First-principles data

Within r2SCAN meta-GGA, IrGe4 (space group Ccce) is found to have a formation energy of -0.02 eV/atom.
Within r2SCAN meta-GGA, K4IrO4 (space group C2/m) is found to have a formation energy of -1.40 eV/atom.
Within r2SCAN meta-GGA, ScRuGe (space group No. 62) is found to have a formation energy of -0.77 eV/atom.
Ba6RhPtAg (space group P-31c) was studied in r2SCAN meta-GGA, where its formation energy equals -0.38 eV/atom.
Within r2SCAN meta-GGA, ordered ZrPd$_{2}$Ga$_{0.5}$Al$_{0.5}$ (space group No. 164) is found to have a formation energy of -0.82 eV/atom.
Within r2SCAN meta-GGA, C15 DyMn$_{2}$ is found to have a formation energy of -0.10 eV/atom.
Within r2SCAN meta-GGA, Ni$_{5}$SiP (space group No. 123) is found to have a formation energy of -0.50 eV/atom.
In4CrCl7 (space group C2/m) was studied in r2SCAN+U+rVV10, where its formation energy equals -1.08 eV/atom.
SrPd12Si6 (space group R-3m) was studied in r2SCAN meta-GGA, where its formation energy equals -0.68 eV/atom.
Ba$_{2}$BiPtO$_{6}$ (space group No. 225) was studied in r2SCAN meta-GGA, where its formation energy equals -1.80 eV/atom.
Mg$_{6}$AgIn$_{2}$ (space group No. 12) was studied in r2SCAN meta-GGA, where its formation energy equals -0.10 eV/atom.
Within r2SCAN+rVV10, C$_{20}$H$_{17}$N$_{3}$O$_{3}$ (space group No. 1) is found to have a formation energy of -0.07 eV/atom.
SrCu$_{2}$F$_{11}$ (space group No. 140) was studied in r2SCAN meta-GGA, where its formation energy equals -1.76 eV/atom.
Within r2SCAN meta-GGA, EuNiIn$_{4}$ (space group No. 63) is found to have a formation energy of -0.43 eV/atom.
Within r2SCAN meta-GGA, Cu$_{2}$ZnAl (space group No. 25) is found to have a formation energy of -0.18 eV/atom.
Within r2SCAN meta-GGA, La$_{2}$OS$_{2}$ (space group No. 14) is found to have a formation energy of -3.00 eV/atom.
Y2Cu2Sn (space group Cmmm) was studied in r2SCAN meta-GGA, where its formation energy equals -0.51 eV/atom.
Cs2Ag2TiTe4 (space group C222) was studied in r2SCAN+rVV10, where its formation energy equals -0.87 eV/atom.
CsSr$_{2}$Br$_{5}$ (space group No. 71) was studied in r2SCAN+rVV10, where its formation energy equals -2.33 eV/atom.
Within r2SCAN+rVV10, Ag$_{9}$O$_{2}$F$_{14}$ (space group No. 1) is found to have a formation energy of -1.14 eV/atom.
Sr2Cu4GaSn3 (space group P-4m2) was studied in r2SCAN meta-GGA, where its formation energy equals -0.34 eV/atom.
eta-MgZn$_{2}$ (space group No. 194) was studied in r2SCAN meta-GGA, where its formation energy equals -0.17 eV/atom. Measurements on MgZn2 (P63/mmc) find a formation enthalpy of -32.7 kJ/mol (298 K, tin solution calorimetry).
Ba$_{2}$Ca$_{2}$Ni$_{3}$C$_{5}$ (space group No. 12) was studied in r2SCAN meta-GGA, where its formation energy equals -0.20 eV/atom.
NbRuRhPd (space group No. 47) was studied in r2SCAN meta-GGA, where its formation energy equals -0.35 eV/atom.
MgPt$_{2}$Zn$_{6}$ (space group No. 12) was studied in r2SCAN meta-GGA, where its formation energy equals -0.42 eV/atom.
LaNi$_{3}$Al$_{9}$ (space group No. 155) was studied in r2SCAN meta-GGA, where its formation energy equals -0.51 eV/atom.
Within r2SCAN meta-GGA, Fr$_{3}$MoH$_{8}$ (space group No. 121) is found to have a formation energy of -0.21 eV/atom.
Rb$_{2}$LiInH$_{6}$ (space group No. 225) was studied in r2SCAN meta-GGA, where its formation energy equals -0.21 eV/atom.
Within r2SCAN+rVV10, Cd2SnS4 (space group I-4) is found to have a formation energy of -0.63 eV/atom.
Within r2SCAN meta-GGA, NaPb$_{2}$AlF$_{8}$ (space group No. 2) is found to have a formation energy of -3.03 eV/atom.
Within r2SCAN+rVV10, Y3ScO4Br4 (space group Amm2) is found to have a formation energy of -3.21 eV/atom.
Within r2SCAN meta-GGA, Cs$_{2}$Ni$_{2}$PuS$_{4}$ (space group No. 12) is found to have a formation energy of -1.28 eV/atom.